cinnabar CdTe, (10-10)-oriented surface, 9.1-Å-thick slab | GGA-PBEsol | CBM depth below vacuum: 4.4 eV [experiment: CdTe (zinc blende, F-43m): electron affinity = 4.3 eV]
Al2AsSb [R3m], (11-20)-oriented surface, 18.7-Å-thick slab | LDA | CBM depth below vacuum: 4.5 eV
indium gallium selenide (InGaSe2) [P-3m1], nanosheet, 2-layer slab | PBEsol+D3(BJ) | CBM depth below vacuum: 4.6 eV
GeSb2Te4 [R3m], nanosheet, 1-layer | LDA (remark: doubtful) | CBM depth below vacuum: 5.2 eV
corundum-type In2O3 [R-3c], (0001)-oriented surface, 4.9-Å-thick slab | PBE+D3(BJ) | CBM depth below vacuum: 4.3 eV [experiment: In2O3 (Ia-3): electron affinity = 4.5 eV]
BaMgC2O6 [R-3m], (11-20)-oriented surface, 5.0-Å-thick slab | r²SCAN | CBM depth below vacuum: 2.1 eV
aluminum nitride (AlN) [P-6m2], nanosheet, 1-layer | rVV10 | CBM depth below vacuum: 2.7 eV [experiment: AlN (phase not stated): electron affinity = 1.9 eV (clean surface, approximate)]
GaAlO3 [R3c], (11-20) surface, 4.9 Å film | HSE06@PBE | CBM depth below vacuum: 4.6 eV
orthorhombic tridymite (SiO2) [C2221], (110)-oriented surface, 13.2-Å-thick slab | PBE+D3(BJ) | CBM depth below vacuum: 4.9 eV [experiment: SiO2 (phase not stated): electron affinity = 0.9 eV]
aluminum oxide (Al2O3) [R3m], (11-20)-oriented surface, 9.1-Å-thick slab | vdW-DF-cx | CBM depth below vacuum: 3.3 eV [experiment: Al2O3 (phase not stated): electron affinity = 1 eV]
cadmium oxide (CdO) [P42/mnm], (100)-oriented surface, 12.2-Å-thick slab | PBE+D3 | CBM depth below vacuum: 5.2 eV
GeSe2 [Fdd2], (100)-oriented surface, 6.9-Å-thick slab | GGA-PBE | CBM depth below vacuum: 4.2 eV
PbZnS2 [R3m], (11-20) surface, 7.8 Å film | GGA-PBEsol | CBM depth below vacuum: 3.5 eV
LuN [Fm-3m], (001) surface, 11.9 Å film | HSE06+D3(BJ) | CBM depth below vacuum: 2.8 eV
tetradymite (Bi2Te2S) [R-3m], sheet, 2 layers | GGA-PBEsol | CBM depth below vacuum: 4.7 eV
SnGeSSe [Pmc21], nanosheet, 3-layer slab | GGA-PBE (remark: doubtful) | CBM depth below vacuum: 4.2 eV
HfSSe [P3m1], nanosheet, 3-layer slab | GGA-PBE (remark: doubtful) | CBM depth below vacuum: 5.2 eV
tin platinum sulfide (SnPtS4), nanosheet | r²SCAN | CBM depth below vacuum: 4.9 eV
rhodium tantalum oxide (RhTaO4) [I41md], (110)-oriented surface, 9.5-Å-thick slab | HSE06@PBE | CBM depth below vacuum: 5.3 eV
epsilon-InSe, nanosheet, 3-layer slab | RPBE+D3 | CBM depth below vacuum: 4.5 eV [experiment: InSe (layered, R3m): electron affinity = 4.45 eV (few layers)]
Al4PAs2Sb [R3m], (11-20)-oriented surface, 6.1-Å-thick slab | GGA-PBEsol | CBM depth below vacuum: 5.1 eV
PbFCl-type LaOCl, (100)-oriented surface, 6.2-Å-thick slab | GGA-PBE | CBM depth below vacuum: 1.7 eV
Ga2PSb, film, in (11-20) orientation,, thickness ≈ 8 Å, As substituted for the outermost Sb | GGA-PBE | CBM depth below vacuum: 3.9 eV
In3PSb2 [Imm2], (010) surface, 6.7 Å film | GGA-PBEsol | CBM depth below vacuum: 4.6 eV